How well do first-principles methods describe K3Sn(HF2)F6 (C2/c)?

Volume
- calculated, r2SCAN: 16.09 Å³/atom
- lab: 16.17 Å³/atom (diffraction)